Q: What does HSE06 give for PdCrSbO6 [P42nm]?
A: The magnitude of the largest Cr magnetic moment within atomic spheres is 2.42 μ_B.

Q: What does HSE06 give for AgMoO6Te [P-31c, No. 163]?
A: The magnitude of the largest Mo magnetic moment within atomic spheres is 0.49 μ_B.

Task: estimate the HSE06 result for AgIrSbO6 [P-31c].
Answer: magnitude of the largest Ir magnetic moment within atomic spheres 1.06 μ_B and magnitude of the largest O magnetic moment within atomic spheres 0.17 μ_B

Task: estimate the HSE06 result for CuLi2O12P4 [P-1, No. 2].
Answer: magnitude of the largest Cu magnetic moment within atomic spheres 0.78 μ_B

Q: What does HSE06 give for SrCa2SbO6 [R-3]?
A: The magnitude of the largest O magnetic moment within atomic spheres is 0.16 μ_B.

Task: estimate the HSE06 result for VO(SO4)·6H2O [P-1].
Answer: magnitude of the largest V magnetic moment within atomic spheres 0.72 μ_B and magnitude of the largest O magnetic moment within atomic spheres 0.12 μ_B

Experiment gives MnSb2O6 (P321) an ordered moment of 4.12 μB (for Mn, 6 K, neutron powder diffraction).
Task: estimate the HSE06 result for manganese antimonate [C2/m, No. 12].
Answer: magnitude of the largest Mn magnetic moment within atomic spheres 4.08 μ_B

Task: estimate the HSE06 result for CuO6SnTe [C2/c, No. 15].
Answer: magnitude of the largest Cu magnetic moment within atomic spheres 0.80 μ_B

Task: estimate the HSE06 result for Cr4Li3O8 [R-3m, No. 166].
Answer: magnitude of the largest Cr magnetic moment within atomic spheres 2.44 μ_B

Task: estimate the HSE06 result for AmCaFe2O6 [P21, No. 4].
Answer: magnitude of the largest Am magnetic moment within atomic spheres 4.66 μ_B and magnitude of the largest Fe magnetic moment within atomic spheres 3.95 μ_B

Q: What does HSE06 give for Ag2F4Rb [C2/c, No. 15]?
A: The magnitude of the largest Ag magnetic moment within atomic spheres is 0.57 μ_B and the magnitude of the largest F magnetic moment within atomic spheres is 0.10 μ_B.

Task: estimate the HSE06 result for Ni6O7 [P-1, No. 2].
Answer: magnitude of the largest Ni magnetic moment within atomic spheres 1.68 μ_B and magnitude of the largest O magnetic moment within atomic spheres 0.15 μ_B